First-principles data

* rhombohedral Hg₅Te₄S (0001) [R3m, rhombohedral], outermost layer Hg, subsurface S and, on the other side, outermost layer Te, subsurface Hg, Te, Hg, Te, Hg and Te: r2SCAN+rVV10 mean surface energy 0.46 J/m², mean tensile surface stress averaged over directions 0.2 N/m
* trigonal AgScP₂Se₆ [P-31c, trigonal], point defect V_Ag, under the most favorable growth conditions for the defect: r2SCAN+rVV10 with HSE06 band edges (remark: From another starting structure this defect rearranged the whole cell, so a lower form exists, its energies are upper limits, and its levels may be wrong) formation energy with Fermi level at valence band top (charge 0) 0.41 eV, formation energy with Fermi level at valence band top (charge -1) 0.54 eV
* triclinic BaRh₂F₁₂ [P-1, triclinic]: r2SCAN+rVV10 layer thickness between outermost nuclei 7.62 Å, layer spacing in the crystal 8.53 Å, shortest contact between layers 2.74 Å
* orthorhombic SrPtIn (101) [Pnma, orthorhombic], outermost layer SrPt, subsurface Sr: r²SCAN surface energy 0.7 J/m2
* tetragonal YVO₄ (yttrium orthovanadate) [I4₁/amd, tetragonal], point defect Oᵢ, under the most favorable growth conditions for the defect: r2SCAN with HSE06 band edges formation energy with Fermi level in mid gap 2.48 eV
* Ag2GeS3 [Cmc21], S vacancy, site 8b at 0.16 0.2 0.39, in the growth that favours it most: r2SCAN with HSE06 band edges (remark: further charges may be stable) formation energy with Fermi level at valence band top (charge 0) 0.84 eV
* tetragonal AgGaTe₂ (silver gallium telluride) [P-4m2, tetragonal]: r2SCAN+rVV10 volume 30 Å³/atom; vs measured: AgGaTe2 (I-42d): volume 29.51 Å³/atom (diffraction)
* monoclinic La₂ScAlO₆ [P2₁/c, monoclinic], point defect Zr_La: r2SCAN with HSE06 band edges transition level above valence band (-2/-3) 5.79 eV, transition level below conduction band (-2/-3) 0.12 eV